First-principles data

We ran r2SCAN on CoNi$_{8}$Pt$_{2}$ [C2/m, No. 12] (-0.5% biaxial strain parallel to (010)) and found that its average DOS within approximately ±0.4 eV of the Fermi level is 1.063 states/eV per atom, its spin polarization near the Fermi level is -70.05 % and its max. atomic spin moment m$_{s}$ is 2.043 μB.

We ran PBEsol on B2NAs [Cm] and found that its average DOS within approximately ±0.4 eV of the Fermi level is 0.146 states/eV per atom.

When Ba$_{2}$CuNi$_{3}$P$_{8}$ [P-4m2, No. 115] (ε_[110] = -2.4%, uniaxial) is calculated with AM05, the average DOS within approximately ±0.4 eV of the Fermi level is 0.322 states/eV per atom.

We ran r2SCAN on Fe$_{2}$Ru$_{9}$Zn [P4/mmm, No. 123] (remark: doubtful) and found that its average DOS within approximately ±0.4 eV of the Fermi level is 1.042 states/eV per atom, its spin polarization near the Fermi level is 11.51 % and its max. atomic spin moment m$_{s}$ is 2.663 μB.

When Br$_{2}$Cl$_{2}$CrRb$_{2}$ [I4/mmm, No. 139] (spins antiparallel between neighbouring (101) planes) is calculated with MVS, the average DOS within approximately ±0.4 eV of the Fermi level is 0.251 states/eV per atom and the max. atomic spin moment m$_{s}$ is 3.781 μB.

We ran SOGGA on Nb$_{5}$Si$_{3}$ [I4/mcm, No. 140] and found that its average DOS within approximately ±0.4 eV of the Fermi level is 0.432 states/eV per atom.

We ran PBEsol on HfIrSb [P-42m] and found that its average DOS within approximately ±0.4 eV of the Fermi level is 0.322 states/eV per atom, its shear modulus (VRH average) is 64.77 GPa, its VRH Young's modulus is 170.6 GPa, its max. Γ phonon freq. (computed cell) is 200.9 cm^-1, its energy relative to the ordered F-43m structure is 260.7 meV/atom and its Poisson's ratio (Hill) is 0.317.

When W$_{2}$Zr [P6$_{3}$/mmc, No. 194] (cell parameters taken from TiW$_{2}$) is calculated with PBEsol, the average DOS within approximately ±0.4 eV of the Fermi level is 0.564 states/eV per atom, the shear modulus (VRH average) is 96.71 GPa, the VRH Young's modulus is 261.5 GPa, the elastic modulus C$_{11}$ is 449.8 GPa, the elastic modulus C$_{12}$ is 223.5 GPa and the elastic modulus C$_{13}$ is 217.8 GPa.

We ran vdW-DF on Pb$_{3}$Ti$_{5}$ [P6$_{3}$/mcm, No. 193] (ε_[0001] = +2.4%, uniaxial) and found that its average DOS within approximately ±0.4 eV of the Fermi level is 1.104 states/eV per atom.

When Pd3Ni13 [P-6m2] is calculated with SOGGA, the average DOS within approximately ±0.4 eV of the Fermi level is 1.582 states/eV per atom, the spin polarization near the Fermi level is -63.61 % and the max. atomic spin moment m$_{s}$ is 0.695 μB.

We ran WC on InSb [Cmcm] and found that its average DOS within approximately ±0.4 eV of the Fermi level is 0.419 states/eV per atom.

When Ag$_{2}$GeNiSe$_{4}$ [I-4, No. 82] (ferromagnetic order) is calculated with BLYP, the average DOS within approximately ±0.4 eV of the Fermi level is 0.620 states/eV per atom, the spin polarization near the Fermi level is -10.80 % and the max. atomic spin moment m$_{s}$ is 0.432 μB.

When Fe2WMoS8 [Imm2] is calculated with r²SCAN+D3(BJ), the average DOS within approximately ±0.4 eV of the Fermi level is 0.262 states/eV per atom, the spin polarization near the Fermi level is 37.64 % and the max. atomic spin moment m$_{s}$ is 2.171 μB.

We ran LDA on Au$_{6}$Pd$_{2}$SbSn$_{3}$ [Pmm2, No. 25] (cell parameters taken from Ni$_{6}$Pd$_{2}$Sn$_{3}$Sb) and found that its average DOS within approximately ±0.4 eV of the Fermi level is 0.349 states/eV per atom.

When MgHf2Ni9 [P4/mmm] is calculated with BEEF-vdW, the average DOS within approximately ±0.4 eV of the Fermi level is 0.802 states/eV per atom, the spin polarization near the Fermi level is -19.84 % and the max. atomic spin moment m$_{s}$ is 0.339 μB.

We ran PBEsol on GeNi$_{3}$S$_{4}$ [Pc, No. 7] and found that its average DOS within approximately ±0.4 eV of the Fermi level is 0.618 states/eV per atom and its energy relative to the ordered I-42m structure is 20.43 meV/atom.

When Co$_{4}$NiSi$_{9}$W [R3m, No. 160] (ε_[1-100] = -3.6%, uniaxial) is calculated with r2SCAN, the average DOS within approximately ±0.4 eV of the Fermi level is 0.320 states/eV per atom, the E$_{strain}$ is 13.58 meV/atom and the σ$_{uniaxial}$ (tensile > 0) is -9.340 GPa.

We ran LDA on GeLaMn [Pmmn, No. 59] (up-up-down-down spin configuration) and found that its average DOS within approximately ±0.4 eV of the Fermi level is 1.015 states/eV per atom and its max. atomic spin moment m$_{s}$ is 2.093 μB. As measured, GeLaMn (P4/nmm) has an ordered moment of 2.41 μB (for Mn, 280 K, neutron powder diffraction).

We ran HSE06 on CoRhW$_{2}$ [P1, No. 1] (P1 atomic arrangement with 67% mixed pairs) and found that its average DOS within approximately ±0.4 eV of the Fermi level is 0.618 states/eV per atom.

We ran PBEsol on Ta6MoW4Ru [Imm2] and found that its average DOS within approximately ±0.4 eV of the Fermi level is 0.544 states/eV per atom.

When Mo$_{3}$NbSe$_{8}$ [P-6m2, No. 187] is calculated with HSE06+D3(BJ), the average DOS within approximately ±0.4 eV of the Fermi level is 0.171 states/eV per atom.

We ran WC on CoIr$_{7}$Pd$_{4}$ [C2, No. 5] and found that its average DOS within approximately ±0.4 eV of the Fermi level is 1.181 states/eV per atom, its spin polarization near the Fermi level is -0.71 % and its max. atomic spin moment m$_{s}$ is 1.761 μB.

We ran r²SCAN+rVV10 on C14 Os$_{2}$Y [P6$_{3}$/mmc, No. 194] (+3.6% biaxial strain parallel to (0001)) and found that its average DOS within approximately ±0.4 eV of the Fermi level is 0.951 states/eV per atom.

When Br$_{5}$Lu$_{2}$ [P2$_{1}$/m, No. 11] (ε_[010] = +3%, uniaxial) is calculated with rVV10 (remark: doubtful: the average over energy may be far from the value at the Fermi level itself, and can even change the other way), the average DOS within approximately ±0.4 eV of the Fermi level is 0.371 states/eV per atom.